C9H10N2S2 (P-1): calculated and measured properties

Volume. Calculations give 10.58 Å³/atom with r2SCAN+rVV10. Experiment gives 11.34 Å³/atom (295 K, diffraction).